Computed values

ordered W0.5Mo0.5C in P-3m1 was studied in DFT-LDA, where its unit cell dimension a equals 2.872 Å and its unit-cell parameter c equals 5.656 Å.

Within DFT (PBE), HfPtSi in Pnma is found to have a unit cell dimension a of 6.588 Å, a length of lattice vector b of 3.908 Å, a unit-cell parameter c of 7.567 Å, a mass density of 13.70 g cm⁻³, an average nearest-neighbor distance of 2.568 Å and a shortest interatomic contact of 2.479 Å. When it is measured, a = 6.55, b = 3.881, c = 7.505 Å (quoted from experiment, on the paper's own axes).

Within DFT (PBEsol), a N-on-O substitution (N_O) (site 4 of 4) in CdInAlO4 in R3m (sublattice concentration 1/16) is found to have a unit cell dimension a of 3.317 Å, a unit-cell parameter c of 27.14 Å, a mean dopant–nearest-neighbour distance of 1.904 Å and a per-atom volume change ΔV/V_0 of 0.289 %.

P substituting for C in Ti3AlC2 in P63/mmc (25% P) was studied in DFT (PBE), where its unit cell dimension a equals 3.129 Å, its unit-cell parameter c equals 19.25 Å, its doped-site bond distance d_avg, averaged over the 6 nearest neighbours equals 2.436 Å and its per-atom volume change ΔV/V_0 equals 6.531 %.